Crystal & Space group & Functional & Volume [Å³ per atom] & expt. \\
\hline
Na3Sr2SbO6 & Fddd & r2SCAN & 14 & - \\
Ti$_4$CuGa$_5$ & P4/m, no. 83 & r2SCAN & 15 & - \\
RbAlF$_4$ & P4/mbm, no. 127 & r²SCAN+rVV10 & 13 & volume 13.75 Å³/atom (diffraction) \\
Bi16MnTi15O56 & P-1 & r2SCAN & 13 & - \\
Mn$_2$Ga$_3$ & Cmmm, no. 65 & r2SCAN & 15 & - \\
BaPbBi4Nb4O18 & Amm2 & HSE06 & 14 & - \\
Li$_3$Cu$_7$P$_4$ & R3m, no. 160 & r2SCAN & 13 & - \\
Ga$_2$SiTe & I-42d, no. 122 & r²SCANh & 26 & - \\